Computed values

[r2SCAN] Rb6(TeO3)TeF2 (space group Cm): calculated Kane energy at the minimum direct band gap = 0.38 eV
[PBEsol, quasi-harmonic to first order] PrMgPdZn3 (space group R3m): orientationally averaged linear TEC α at room temperature (GGA-PBEsol) = 17.8 ×10⁻⁶ K⁻¹, average α_L (PBEsol, 300–1000 K) = 18.4 ×10⁻⁶ K⁻¹, average Grüneisen parameter at room temperature (PBEsol) = 2.02, thermal pressure coefficient αK_T at room temperature (PBEsol) = 4.56 MPa/K
[r2SCAN] MgNb2O4 (space group Pnnm): mean atomic volume = 11 Å³ per atom
[r2SCAN+rVV10] K3NbO2Br4 (space group Amm2): mean atomic volume = 26 Å³ per atom
[HSE06] BaPdH4 (space group Immm): calculated VBM–CBM gap = 2.9 eV
[HSE06] LiCuNb2O6 (space group R3): calculated VBM–CBM gap = 2.4 eV
[r2SCAN+rVV10] Tl2TiS3 (space group Cmcm): ΔH_f = -1.0 eV atom⁻¹
[r2SCAN] LiCuAl6 (space group Fm-3m): density ρ = 3.16 g/cm^3, energy above the lowest-energy combination of other phases = 85 meV/atom, cohesive energy of the solid = 3.42 eV atom⁻¹, density of states at the Fermi energy = 0.30 per eV per atom
[r2SCAN+rVV10] Rb2TeI2Cl4 (space group P-1): energy above the lowest-energy combination of other phases = 38 meV/atom
[r2SCAN] SrTeO3 (strontium tellurite) (space group P2_1/m): density ρ = 5.28 g/cm^3, energy above the lowest-energy combination of other phases = 32 meV/atom, cohesive energy of the solid = 4.59 eV atom⁻¹ [experiment: SrTeO3 (phase not stated): density = 4.82 g/cm³]
[r2SCAN] Sr3Ga2N2H (space group I4/mmm): mean atomic volume = 19 Å³ per atom
[r2SCAN+rVV10] Cs2AgF3 (space group Immm): ΔH_f = -2.3 eV atom⁻¹
[r2SCAN+U] NaMnF3 (sodium manganese trifluoride) (space group R3c): largest atomic magnetic moment = 4.24 μB, J_s = 0.00 T, energy change from FM to the most stable non-FM ordering = -21 meV per magnetic atom
[r2SCAN] Ca5Ti2Sb6 (space group Pbam): density ρ = 4.33 g/cm^3, energy above the lowest-energy combination of other phases = 55 meV/atom, cohesive energy of the solid = 3.63 eV atom⁻¹
[r2SCAN] Li2ZnZrO4 (space group I-4m2): net magnetic moment μ = 0.0 μ_B/atom
[r2SCAN+rVV10] delafossite AgScO2 (space group R-3m): density ρ = 5.63 g/cm^3, cohesive energy of the solid = 5.80 eV atom⁻¹
[HSE06+D3] ordered Sn0.5Ge0.5 (space group P6_3mc): ΔH_f = 0.0 eV atom⁻¹
[r2SCAN+rVV10] Pb(SCN)2 (lead thiocyanate) (space group C2/c): mean atomic volume = 18 Å³ per atom [experiment: volume = 18.62 Å³/atom (diffraction)]
[r2SCAN+D4] NbHS2 (space group P6_3/mmc): density ρ = 4.27 g/cm^3, energy above the lowest-energy combination of other phases = -19 meV/atom
[PBE] NbFeSb (space group F-43m): ΔH_f = -0.3 eV atom⁻¹
[r2SCAN+rVV10] defect chalcopyrite mercury thiogallate (space group I-4): bulk modulus = 46 GPa [experiment: bulk modulus = 48.1 GPa (defect chalcopyrite, powder, high-pressure experiment)]
[r2SCAN+rVV10] Sn2GeSe3 (space group P3m1): net magnetic moment μ = 0.0 μ_B/atom
[r2SCAN] ordered Zr0.5Ti0.5B (space group Amm2) (remark: the magnetic order is undecided): net magnetic moment μ = 0.1 μ_B/atom
[r2SCAN] β-magnesium arsenide (space group P-3m1): electron effective mass for density of states calculations = 0.64 m₀, smallest principal value of the conduction-band effective mass tensor = 0.25 m₀, heaviest principal electron mass = 0.36 m₀, splitting between the lowest and next conduction bands at the conduction band minimum = 3.76 eV, hole DOS mass = 0.62 m₀, smallest principal effective mass of holes = 0.13 m₀
[r2SCAN+rVV10] LiBaP (space group P-6m2): net magnetic moment μ = 0.0 μ_B/atom
[r2SCAN+rVV10] GaSe (space group P-6m2): lowest optical phonon frequency at Γ = 19 cm^-1, maximum zone-center phonon frequency with LO-TO splitting = 310 cm^-1
[r2SCAN] antifluorite rubidium selenide, temperature: 300: ratio of largest to smallest principal lattice thermal conductivity at room temperature from the phonon Boltzmann equation at the r²SCAN level = 1.00, off-diagonal share of the lattice thermal conductivity at room temperature from r2SCAN Boltzmann transport = 3 %, τ_4ph⁻¹/τ_tot⁻¹ for heat-carrying modes (r2SCAN-BTE, T = 300 K) = 16 %
[r2SCAN+rVV10] ZnSb2O4 (zinc antimonite) (space group P4_2/mbc): pressure derivative of the average refractive index (dn/dP) = 16.87 10⁻³ per GPa, maximum acousto-optic figure of merit M_2 for longitudinal waves = 47.7 10⁻¹⁵ s³/kg, maximum n⁷p²/(ρv) for Brillouin scattering = 441.5 10⁻⁹ m² s/kg
[r2SCAN+rVV10] BeAs (space group F-43m): minimum plasma energy over polarizations = 7.29 eV, fraction of incident solar radiation absorbed by a flat surface = 14 %, Q_LSP (−ε′/ε″) at 633 nm = 4.64, R(633 nm) = 90 %, light transmittance τ_v of a layer of thickness 10 nm under daylight illumination = 65 %, difference in reflectivity between polarization directions at a wavelength of 633 nm = 0 points
[r2SCAN+rVV10] KInO (space group C2/m): ΔH_f = -1.3 eV atom⁻¹
[r2SCAN] Sc2SnN (space group P6_3/mmc): ρ(300 K) = 18 μΩ-cm
[r2SCAN] Li2PbO3 (lithium metaplumbate) (space group C2/c): bulk modulus = 92 GPa